DFT results

At the DFT (PBE) level, Ni<sub>4</sub>Pt<sub>2</sub>Si<sub>3</sub> (Amm2) (ε_[010] = -0.5%, uniaxial) shows a unit-cell parameter a of 3.334 Å, a cell length b of 11.01 Å, a unit cell dimension c of 6.259 Å, a crystal density of 10.25 g/cm3, an average nearest-neighbor distance of 2.338 Å and a minimum first-shell distance around Pt of 2.353 Å.
According to SevenNet-l3i5 (machine-learned potential), HfSnO<sub>4</sub> (P-4m2) has an average volume per atom of 11.7 Å^3/atom.
According to DFT-LDA, a freestanding sheet of Sb<sub>2</sub>SeTe<sub>2</sub> (isotropic in-plane strain of +0.8%) has a strain energy of 0.994 meV per atom and an average in-plane stress (tensile positive) of 0.677 N/m.
At the r2SCAN meta-GGA level, quartz (silicon(IV) oxide) (P3<sub>1</sub>21) shows a theoretical lowest direct band-gap energy E<sub>dir</sub> of 6.877 eV. Experiment gives SiO2 (P42/mnm) an optical gap of 8.75 eV (single crystal, 290 K, optical absorption threshold).